Rh3Mg2Ge (space group P6_3/mmc) by DFT (r2SCAN) → cell volume per atom 15.7 Å³/atom
Al2Be2Y (space group Imma) by DFT (r2SCAN) → cell volume per atom 15.7 Å³/atom
1T-TiS2 (space group P-3m1) by optB86b-vdW → cell volume per atom 18.8 Å³/atom; vs expt.: volume = 19.14 Å³/atom (diffraction)
Cu2NaS2 (space group P4mm) by DFT (r2SCAN) → cell volume per atom 19.1 Å³/atom
Rb2Pt3S4 (space group Fmmm) by DFT (r2SCAN) → cell volume per atom 25.4 Å³/atom; vs expt.: volume = 25.59 Å³/atom (diffraction)
BeLiGe (space group P-6m2) by DFT (PBE) → cell volume per atom 13.8 Å³/atom
TiCuKTe3 (space group Cmcm) by r2SCAN+rVV10 → cell volume per atom 27.3 Å³/atom
Pb2RaAs2 (space group R-3m) by r2SCAN+rVV10 → cell volume per atom 32.7 Å³/atom